| Crystal | Space group | System | measured | Method | Remark | Theoretical band gap [eV] |
|---|---|---|---|---|---|---|
| LiLuS2 | P-3m1 | - | - | r2SCAN | - | 2.34 |
| ordered YSc0.5In0.5N2 | Cmmm, No. 65 | (001) in-plane biaxial strain of +2.4% | - | TM | - | 0.74 |
| Na4Br3F | Pm-3m | - | - | MS2 | - | 4.93 |
| ZrSnPtSe6 | Cm, No. 8 | - | - | HSE06+D3(BJ) | - | 1.06 |
| VMo2W3 | P4/mmm, No. 123 | - | - | r2SCAN | - | 0.00 |
| LaCuN | P4/nmm, No. 129 | - | - | HISS | - | 0.00 |
| BaSrAuP | F-43m, No. 216 | - | - | M06-2X | - | 2.79 |
| PdGe | P213 | at 10 GPa | - | optB88-vdW | - | 0.00 |
| α-Sr2VO4 | I4/mmm, No. 139 | +3% (001) biaxial strain, out-of-plane dimension fixed | Sr2VO4 (I4/mmm): band gap = 0.2 eV (film, optical conductivity) | r2SCAN | - | 0.00 |
| Cd4MnSe2Te3 | Imm2, No. 44 | - | - | HSE06 | not the ground state | 1.25 |
| Ta2W3CN4 | P3m1, No. 156 | - | - | PBEsol | - | 0.00 |
| GaAlB2N4 | Amm2 | -0.75% biaxial strain in the (001) plane | - | DD-r2SCANH | - | 5.04 |